DFT results

formula & space group & system & theory & remark & maximum zone-center phonon frequency (no LO-TO splitting) [1/cm] & measured \\
\hline
Ca2LiO2Br & R-3m & - & SevenNet-0 (machine-learned potential) & without LO-TO splitting & 755 & - \\
Cd3Be2Se2Te3 & R3m & - & DFT-r2SCAN & without LO-TO splitting & 494 & - \\
Ca3Zn & Pm-3m & - & DFT-r2SCAN & without LO-TO splitting & 221 & - \\
PdP2O6 & Pmna & +3% uniaxial deformation along [100] & DFT-r2SCAN & without LO-TO splitting & 1188 & - \\
CoTeI & Pmmn & - & DFT (LDA) & without LO-TO splitting & 256 & - \\
Ta2WSiC4 & P3m1 & biaxially strained by -0.8% in the (0001) plane & DFT-PBEsol & without LO-TO splitting & 737 & - \\
PbMgBiH & P4/nmm & in the BaMgBiH lattice & SevenNet-l3i5 (machine-learned potential) & without LO-TO splitting & 339 & - \\
RbScO2 & P63/mmc & -1% uniaxial deformation along [1-100] & CAM-B3LYP & without LO-TO splitting & 628 & - \\
Zn2SnSiO6 & R3 & - & DFT-r2SCAN & without LO-TO splitting & 708 & - \\
Zr3C2 & P-3m1 & -0.75% biaxial strain in the (11-20) plane & DFT-HSE06 & without LO-TO splitting & 586 & - \\
AgBSe2 & Cc & P = 8 GPa & PET-MAD-S 1.6 (machine-learned potential) & doubtful; without LO-TO splitting & 685 & - \\
ThTeF2 & Pmmn & -0.8% uniaxial deformation along [001] & DFT-HSE06 & without LO-TO splitting & 385 & - \\
HfV2C2 & R-3m & - & DFT-r2SCAN & without LO-TO splitting & 625 & - \\
BiTeS & C2/m & +1.2% uniaxial deformation along [010] & PET-OMAD-S (machine-learned potential) & without LO-TO splitting & 209 & - \\
Zn2AsBr & I-42d & in the Zn2PBr lattice & DFT-r2SCAN & without LO-TO splitting & 313 & - \\
SnCdSe2 & P63mc & - & r2SCAN+rVV10 & without LO-TO splitting & 205 & - \\
La2IrNi & R3m & - & r2SCAN+D3(BJ) & without LO-TO splitting & 264 & - \\
PNO & I212121 & under biaxial strain of +2% in the (010) plane, other dimensions fixed & DFT-r2SCAN & without LO-TO splitting & 1306 & - \\
FeSb2 & I4/mcm & - & DFT-r2SCAN & without LO-TO splitting & 144 & FeSb2 (Pnnm): highest zone-centre phonon 277 cm⁻¹ (at 5 K, by infrared reflectance, on a single crystal) \\
Mo2CoB2 & Immm & biaxially strained by +1% in the (001) plane & DFT-r2SCAN & without LO-TO splitting & 614 & - \\
Zr3Se4Te2 & P-3m1 & in the Sn3Se4Te2 lattice & rVV10 & without LO-TO splitting & 216 & - \\
rhombohedral Se & R-3 & P = 4 GPa & rVV10 & without LO-TO splitting & 196 & Se (trigonal, P3121) at ambient pressure: highest zone-centre phonon 237 cm⁻¹ (A1 mode, Raman scattering) \\
InAl3P3Bi & P3m1 & P = 1.5 GPa & PET-MAD-S 1.6 (machine-learned potential) & without LO-TO splitting & 453 & - \\
Ag2GeCdCl6 & R3 & - & DFT-HSE06 & without LO-TO splitting & 249 & - \\